Computed values

Compound	Symmetry	Case	Theory	Volume [Å³/atom]	experiment
B11N10	P2/m, monoclinic	no spin	r2SCAN	9.6	-
(CO2)5(BCl3)	P1, triclinic	-	r2SCAN+rVV10	17.8	-
Al3SbTe3	P2_1, monoclinic	-	r2SCAN+rVV10	31.1	-
Lu3Al3V2O12	Ia-3d, cubic	-	r2SCAN	11.0	-
MoGa6Al7Sb6As7Cl	R3, rhombohedral	-	r2SCAN+rVV10	25.8	-
Li3Sr2CuSi2O8	P2, monoclinic	-	r2SCAN	11.3	-
ZnTa2F12	R-3	-	r2SCAN+D4	13.5	-
Ta2O5	Pnma, orthorhombic	-	HSE06	17.8	Ta2O5 (Pmmm): volume = 12.73 Å³/atom (diffraction)
RbSr2Y2Ge2O8(AsO4)	I41/acd	-	HSE06	14.6	-
NbTe2	P63/mmc	-	r2SCAN+rVV10	28.0	NbTe2 (C2/m): volume = 26.20 Å³/atom (diffraction)
SrZn2	Imma, orthorhombic	-	r2SCAN	23.3	volume = 24.28 Å³/atom (diffraction)
Zn2Sn3Ta2O13	P-1	-	r2SCAN	11.7	-
Dy2O3	Ia-3	-	r2SCAN	14.9	volume = 15.01 Å³/atom (diffraction)
SiHSF	Pm, monoclinic	-	r2SCAN+rVV10	16.9	-
Rb3Rh3Sn4O14	P1, triclinic	-	r2SCAN	16.6	-
Si7C7H9	C2/m, monoclinic	-	r2SCAN	10.8	-